DFT results

1. Ni$_{6}$CoHf$_{2}$ (C2/m), (001) slab, 5.9 Å thin film: DFT-PBEsol magnetic moment 0.18 μB/atom
2. MnLaSbO$_{6}$ (P312), (11$\bar{2}$0) slab, 10.2 Å thin film: vdW-DF-cx magnetic moment 0.33 μB/atom
3. Al$_{2}$PrSi$_{2}$ (P$\bar{3}$m1): DFT-HSE06 magnetic moment 0.42 μB/atom
4. MnIr$_{2}$Te$_{6}$ (C2/m), (010) slab, 7.9 Å thin film: HSEsol magnetic moment 0.42 μB/atom
5. Ti$_{2}$Sm$_{2}$O$_{5}$S$_{2}$ (I4/mmm), (101) slab, 3.7 Å thin film: DFT-PBEsol magnetic moment 0.91 μB/atom
6. Fe$_{6}$ScGe$_{6}$ (P6/mmm): DFT-r2SCAN (remark: not the ground state) magnetic moment 1.02 μB/atom
7. alpha-VSr$_{2}$O$_{4}$: DFT-r2SCAN magnetic moment 0.14 μB/atom
8. NbCo2Ni (R-3m): DFT-PBEsol magnetic moment 0.10 μB/atom
9. lanthanum cobalt oxyphosphide (LaCoPO) (P4/nmm): MS0 magnetic moment 0.13 μB/atom [experiment: saturation moment per atom 0.075 μB (1111-type tetragonal, powder, 5 K, SQUID dc magnetization)]
10. CuCoC$_{8}$N$_{12}$ (Cmmm): rev-vdW-DF2 (remark: not the ground state; doubtful) magnetic moment 0.09 μB/atom
11. Ni$_{3}$MgF$_{8}$ (R$\bar{3}$m), ultrathin sheet, thickness of 2 layers: r²SCAN+rVV10 magnetic moment 0.50 μB/atom
12. In$_{5}$Ti$_{4}$Sc (P4/mmm), (101) slab, 11.9 Å thin film: DFT-PBEsol (remark: doubtful) magnetic moment 0.11 μB/atom
13. Fe5NiAl6 (Cmmm), (010) surface, 6.0 Å film: DFT-HSE06 magnetic moment 1.06 μB/atom
14. CaFePN (P4/nmm), (100) surface, 7.3 Å film: v2-sregTM magnetic moment 0.22 μB/atom
15. CuCo$_{3}$Mg$_{2}$O$_{6}$ (Pm): DFT-r2SCAN (remark: not the ground state) magnetic moment 0.83 μB/atom
16. SnZnRhIr, slab model of the (110) surface, t ≈ 9 Å, outermost Ir atoms replaced with Co: DFT-PBEsol magnetic moment 0.11 μB/atom